First-principles data

* monoclinic Sc3BN4 (#6), at 3 gigapascals: RPBE direction-averaged hole mass mh (harmonic mean) 0.984 m_0
* orthorhombic TiSi (#65), uniaxially strained by +1.5% along [001], zero transverse strain: DFT (PBE) (remark: without LO-TO splitting) highest Γ-point phonon frequency 337 cm^-1
* rhombohedral Bi3SbTe6 (#160): PBE+D3(BJ) formation enthalpy -0.2 eV/atom
* cubic CuCl (#225): PBE+SOC theoretical min. direct gap 1.768 eV [measured: CuCl (zincblende, F-43m): band gap 3.4 eV]
* tetragonal Ba2TaSnO6 (#123): SevenNet-0 (machine-learned potential) formation enthalpy -2.6 eV/atom
* LaPdBiSb (P4/nmm): MACE-MPA-0 (machine-learned potential) formation enthalpy -0.9 eV/atom
* NiFe (Pm-3m): RPBE mean density of states in a window of roughly ±0.2 eV centred on EF 1.604 states/eV per atom, average Fermi velocity 2.478 10⁵ m/s, spin polarization around the Fermi energy -80.31 %, largest single-site spin moment (m_max) 2.855 μB [measured: Fe0.5Ni0.5 (alloy, Fm-3m): ordered moment 2.54 μB (single crystal, for Fe, 300 K, disordered, neutron scattering)]
* tetragonal Sr2TiPbO6 (#87): LAK (remark: doubtful: it includes the strain energy of another functional's geometry) formation enthalpy -2.7 eV/atom
* trigonal CsRbHfF6 (#156): DFT (PBE) lattice parameter a 6.387 Å, length of lattice vector c 5.071 Å, crystal density 4.735 g/cm3, mean distance to the closest neighbouring atom 2.257 Å, d_min(F–first shell) 2.017 Å, maximum first-shell bond length around fluorine 2.022 Å
* paraelectric LiNbO3 (R-3c), +0.5% biaxial strain in the (0001) plane: PET-MAD-S 1.6 (machine-learned potential) mean atomic volume 11 Å3/atom [measured: unstrained LiNbO3 (R-3c): volume 10.29 Å³/atom (diffraction)]
* tetragonal AlVO4 (#119): PBE0 theoretical band gap 2.3 eV
* Mg2Cd2CaZnS6 (Cm): DFT (PBEsol) mean atomic volume 24 Å3/atom
* Cu3Au-type Pt3Sn: PET-MAD-S 1.6 (machine-learned potential) mean atomic volume 16 Å3/atom [measured: volume 16.00 Å³/atom (diffraction)]
* orthorhombic GaInAsSb (#25), +2.25% shear, axes [100] and [010]: PBE+D3 theoretical band gap 0.0 eV
* Pt2GeSi (Pmc21), -1.5% uniaxial strain along [010]: DFT-LDA maximum first-shell bond length around silicon 2.953 Å, avg. transverse strain εT 0.531 %
* YAH (YAlO3): TASK theoretical band gap 5.7 eV
* hcp Ru (P63/mmc), +1.5% biaxial strain in the (10-10) plane: DFT (r2SCAN) length of lattice vector c 4.327 Å, crystal density 12.14 g/cm3, mean distance to the closest neighbouring atom 2.666 Å, d_min(Ru–first shell) 2.666 Å, maximum first-shell bond length around ruthenium 2.749 Å, strain component in the direction normal to (10-10) -0.899 % [measured: unstrained Ru (close-packed hexagonal, P63/mmc): a = 2.706, c = 4.282 Å; unstrained Ru (hcp, P63/mmc): density 12.36 g/cm³ (293 K, X-ray diffraction)]
* rhombohedral AsSbSe2Te (#160): r2SCAN+rVV10 direction-averaged hole mass mh (harmonic mean) 0.095 m_0
* trigonal ordered CdS0.5Te0.5 (#156): DFT (PBEsol) (remark: without LO-TO splitting) highest Γ-point phonon frequency 257 cm^-1
* hexagonal CuFe (#187), -2% equibiaxial strain in (10-10): DFT (PBE) mean density of states in a window of roughly ±0.2 eV centred on EF 0.744 states/eV per atom, average Fermi velocity 3.818 10⁵ m/s, spin polarization around the Fermi energy -42.05 %, largest single-site spin moment (m_max) 2.427 μB, strain energy Es 4.719 meV atom⁻¹, mean in-plane stress (negative in compression) -3.807 GPa [measured: unstrained Fe0.5Cu0.5 (alloy, Fm-3m): ordered moment 2.35 μB (for Fe, low-temperature saturation magnetization)]
* MgHgSe2 (P3m1), -2.25% uniaxial strain along [1-100], other dimensions held: DFT (PBEsol) wavenumber of the lowest-lying optical phonon at the Brillouin zone centre (negative if imaginary) 28.16 cm^-1
* trigonal ordered InSe0.75S0.25 (#156), +6.75% shear, axes [11-20] and [0001]: PBE0@PBE theoretical band gap 1.8 eV
* cubic Ba2InTaO6 (#225): DFT (r2SCAN) (remark: doubtful) direction-averaged hole mass mh (harmonic mean) 1.387 m_0
* hexagonal NaSnN (#186), under uniaxial strain of -1% in the [0001] direction: DFT (PBEsol) (remark: without LO-TO splitting) highest Γ-point phonon frequency 522 cm^-1
* hexagonal Ca2H3NO6 (#189): DFT (r2SCAN) (remark: without LO-TO splitting) highest Γ-point phonon frequency 3832 cm^-1
* hexagonal La2O2S (P-3m1), +2.4% biaxial strain in the (10-10) plane, other dimensions held: rSCAN theoretical band gap 3.2 eV
* tetragonal AgNi (#123), under uniaxial strain of -1.2% in the [001] direction: DFT (PBEsol) mean atomic volume 13 Å3/atom
* monoclinic Ta5TiC6 (#12), -2.4% equibiaxial strain in (001): SevenNet-0 (machine-learned potential) strain energy Es 18.04 meV atom⁻¹, mean in-plane stress (negative in compression) -11.19 GPa
* LaGe2TaO6 (C2/m): DFT (PBEsol) theoretical band gap 1.9 eV
* GeSb2Te4, sheet, +4% uniaxial strain along a shortest lattice vector, other dimensions held: hybrid DFT (HSE06) (remark: doubtful: the step to a band edge, which was taken from another method's bands, may not hold here) E_vac − E_CBM 4.6 eV
* monoclinic TiSi2O6 (#5): RPBE formation enthalpy -2.7 eV/atom
* bcc Ta, +0.5% equibiaxial strain in (001): PET-OMAD-S (machine-learned potential) strain energy Es 0.306 meV atom⁻¹, mean in-plane stress (negative in compression) 0.546 GPa